DFT results

Task: estimate the LDA result for BaCaTi2O6 in Fm-3m.
Answer: calculated minimum direct band gap 1.775 eV

Q: What does HSE06@PBE give for HfSi5N8 in Pm (+1.2% isotropic strain within the (001) plane)?
A: The calculated minimum direct band gap is 4.521 eV.

Task: estimate the HSE06 result for rock-salt silver bromide.
Answer: calculated minimum direct band gap 3.554 eV
In experiments on AgBr (phase not stated), the smallest direct gap is 4.44 eV (4.2 K, exciton peak plus binding energy, optical absorption).

Q: What does PBEsol give for a 2D sheet of PbO (lead(II) oxide) (uniaxially strained by +2% along a shortest lattice vector, transverse dimensions unchanged)?
A: The calculated minimum direct band gap is 2.495 eV.

Task: estimate the MS2 result for NbPb2ScO6 in Amm2.
Answer: calculated minimum direct band gap 2.873 eV
In the lab, NbPb2ScO6 (alloy, Pm-3m) shows a band gap of 3.2 eV (optical absorption edge).

Task: estimate the SCAN result for GaInN2 in Cm (under biaxial strain of +2.4% in the (010) plane, other dimensions fixed).
Answer: calculated minimum direct band gap 0.446 eV
Experimentally, In0.5Ga0.5N (alloy, wurtzite, P63mc) has a band gap of 1.75 eV (film, 295 K, optical absorption).

Q: What does LDA give for Al3Ga2P4As in R3m?
A: The calculated minimum direct band gap is 1.439 eV.

Task: estimate the PBE result for Sr2MgMoO6 (strontium magnesium molybdate) in I4/m.
Answer: calculated minimum direct band gap 2.127 eV
Measurements on it find a band gap of 2.7 eV (powder, diffuse reflectance).

Q: What does LDA give for In2AlN3 in P3m1?
A: The calculated minimum direct band gap is 0.243 eV.

Task: estimate the LDA (VWN) result for Cs2Se (cesium selenide) in P63/mmc (at the lattice parameters of Cs2S).
Answer: calculated minimum direct band gap 1.979 eV

Task: estimate the PBE result for ZnLiF3 in Cmcm (at p = 16 GPa).
Answer: calculated minimum direct band gap 5.106 eV

Task: estimate the HSE06@PBE result for HfGeO4 (hafnium germanate) in Cmmm.
Answer: calculated minimum direct band gap 3.224 eV

Q: What does GFN1-xTB (tight binding) give for SnSi3C4 in P-43m (-3.6% uniaxial strain along [111], other dimensions held)?
A: The calculated minimum direct band gap is 1.892 eV.

Q: What does HSE03 give for rutile hafnium oxide in P42/mnm (+1% [110] uniaxial strain)?
A: The calculated minimum direct band gap is 5.235 eV.
Experiment gives unstrained HfO2 (phase not stated) a smallest direct gap of 5.9 eV.

Task: estimate the HSE06 result for BaSrHfPbO6 in Pmm2.
Answer: calculated minimum direct band gap 2.962 eV

Task: estimate the HSEsol result for ZnCdSSe in P3m1 (+1.2% [0001] uniaxial strain).
Answer: calculated minimum direct band gap 1.531 eV
When Cd0.5Zn0.5S0.5Se0.5 (wurtzite, P63mc) is measured, the band gap is 2.43 eV (film, 300 K, optical transmission).

Q: What does PBE0 give for perovskite-type RbNbO3 in Amm2 (+2.4% uniaxial strain along [001])?
A: The calculated minimum direct band gap is 5.386 eV.

Task: estimate the LDA result for rhombohedral boron nitride.
Answer: calculated minimum direct band gap 4.599 eV
Experiment gives BN (hexagonal layered, P63/mmc) a smallest direct gap of 6.36 eV (film, 300 K, photocurrent excitation spectroscopy).

Task: estimate the HSE06@PBE result for a sheet of Al5InTe3Se3 (+1% biaxial strain in its plane).
Answer: calculated minimum direct band gap 2.394 eV

Q: What does HSEsol give for PdAs6H12O4 in C2/m?
A: The calculated minimum direct band gap is 1.762 eV.

Task: estimate the GLLB-SC result for YAl3N4 in Cmmm.
Answer: calculated minimum direct band gap 3.628 eV

Task: estimate the HSE06@PBE result for CaCl2 (calcium chloride) in P42/mnm.
Answer: calculated minimum direct band gap 6.888 eV
Measurements on CaCl2 (Pnnm) find a band gap of 10.5 eV (single crystal, XPS and quantum yield).

Q: What does PBEsol give for Ta2AgLiO6 in R3?
A: The calculated minimum direct band gap is 2.229 eV.

Q: What does AM05 give for HgPbSSe in Pmm2?
A: The calculated minimum direct band gap is 0.930 eV.

Task: estimate the GW (G0W0 from PBE) result for Zn3CdS3Se in R3m (+3% isotropic strain within the (0001) plane).
Answer: calculated minimum direct band gap 2.094 eV

Q: What does GW (G0W0 from PBE) give for GaInS2 in P-6m2?
A: The calculated minimum direct band gap is 1.945 eV.

Q: What does HSE06@PBE give for AlIn3O6 in R3 (under biaxial strain of +1.6% in the (0001) plane, other dimensions fixed)?
A: The calculated minimum direct band gap is 3.381 eV.

Task: estimate the r2SCAN result for ZnCdO2 in R3m (+3% [0001] uniaxial strain).
Answer: calculated minimum direct band gap 0.261 eV

Q: What does revPBE give for ZrNiO3 in R3c?
A: The calculated minimum direct band gap is 1.443 eV.

Q: What does HSE06@PBE give for Sn2GeSiO8 in Cmm2 (-3.6% biaxial strain in the (010) plane, other dimensions held)?
A: The calculated minimum direct band gap is 4.290 eV.

Task: estimate the HSE06@PBE result for InAlN2 in Cm (-2.25% uniaxial strain along [010]).
Answer: calculated minimum direct band gap 2.315 eV
As measured, Al0.5In0.5N (alloy, wurtzite, P63mc) has an optical gap of 2.56 eV (film, sputtered on sapphire, degenerate n-type 10^20-10^21 cm-3, Burstein-Moss shifted).

Q: What does PBE+D3(BJ) give for CdI2-type hafnium disulfide?
A: The calculated minimum direct band gap is 1.798 eV.